## Hg₂La(112̄0) in No. 191, 5.0-Å-thick slab
PBEsol results
density of states within about 0.2 eV of the Fermi level: 1.386 states/eV per atom

## hcp Lu(0001), 8.0-Å-thick slab
r2SCAN+D3(BJ) results
density of states within about 0.2 eV of the Fermi level: 2.190 states/eV per atom

## PbInTe₂(112̄0) in No. 166, 6.8-Å-thick slab
PBE results
remark: doubtful
density of states within about 0.2 eV of the Fermi level: 0.355 states/eV per atom

## SnCdTe₂(112̄0) in No. 166, 6.7-Å-thick slab
LDA results
density of states within about 0.2 eV of the Fermi level: 0.371 states/eV per atom

## NiPtSi₂ in No. 31
PBEsol results
density of states within about 0.2 eV of the Fermi level: 0.272 states/eV per atom

## MoP(101̄0) in No. 194, 8.3-Å-thick slab
revPBE results
density of states within about 0.2 eV of the Fermi level: 0.644 states/eV per atom

## ZrHf₂CN₂(101̄0) in No. 164, 11.2-Å-thick slab
PBE results
density of states within about 0.2 eV of the Fermi level: 0.275 states/eV per atom

## ordered NbAs₀.₅P₀.₅(010) in No. 44, 5.1-Å-thick slab
PBEsol results
density of states within about 0.2 eV of the Fermi level: 0.973 states/eV per atom

## ordered PtSn₀.₅Si₀.₅(100) in No. 31, 7.2-Å-thick slab
PBEsol results
remark: doubtful
density of states within about 0.2 eV of the Fermi level: 0.367 states/eV per atom

## Cu, (110) film, about 9 Å thick, with Ni for the outermost Cu
LDA results
remark: doubtful
density of states within about 0.2 eV of the Fermi level: 0.905 states/eV per atom

## PtTaAs₂Br₂ in No. 6
optB88-vdW results
density of states within about 0.2 eV of the Fermi level: 0.384 states/eV per atom

## MnNbP(010) in No. 62, 3.6-Å-thick slab
PBE results
density of states within about 0.2 eV of the Fermi level: 0.778 states/eV per atom
spin polarisation near the Fermi level: -5.05 %
largest spin moment on one atom: 1.954 μB

## NiPdGe₂(010) in No. 26, 6.0-Å-thick slab
PBEsol results
density of states within about 0.2 eV of the Fermi level: 0.515 states/eV per atom

## L10 PtFe in No. 123
LDA results
density of states within about 0.2 eV of the Fermi level: 0.711 states/eV per atom
mean Fermi velocity: 4.574 10⁵ m/s
spin polarisation near the Fermi level: -24.76 %
largest spin moment on one atom: 2.766 μB
measured: ordered moment 2.8 μB (for Fe, by neutron diffraction, on a bulk sample)

## ThSbTe(100) in No. 129, 6.6-Å-thick slab
r2SCAN results
density of states within about 0.2 eV of the Fermi level: 0.427 states/eV per atom

## NiZrGe₂(100) in No. 31, 3.9-Å-thick slab
RPBE results
density of states within about 0.2 eV of the Fermi level: 0.592 states/eV per atom

## ordered PdSi₀.₅Ge₀.₅(010) in No. 26, 12.3-Å-thick slab
PBEsol results
density of states within about 0.2 eV of the Fermi level: 0.428 states/eV per atom

## FeCo, (110)-oriented film, roughly 8 Å in thickness, outermost Fe sites occupied by Al
PBEsol results
density of states within about 0.2 eV of the Fermi level: 0.649 states/eV per atom
spin polarisation near the Fermi level: -11.67 %
largest spin moment on one atom: 2.609 μB

## TiZrCN in P4/mmm
LDA results
density of states within about 0.2 eV of the Fermi level: 0.334 states/eV per atom
mean Fermi velocity: 6.041 10⁵ m/s

## NiMo(001) in No. 129, 10.9-Å-thick slab
PBE results
density of states within about 0.2 eV of the Fermi level: 1.580 states/eV per atom

## NiB in Cmcm, (001) surface, 8.9 Å film
PBEsol results
density of states within about 0.2 eV of the Fermi level: 0.317 states/eV per atom

## Si3C, (11-20) film, about 8 Å thick
r2SCAN results
density of states within about 0.2 eV of the Fermi level: 0.262 states/eV per atom

## TaS2 in R-3m, sheet, 1 layer
vdW-DF-cx results
density of states within about 0.2 eV of the Fermi level: 0.502 states/eV per atom

## NiPdSi₂ in No. 11
r2SCAN results
density of states within about 0.2 eV of the Fermi level: 0.300 states/eV per atom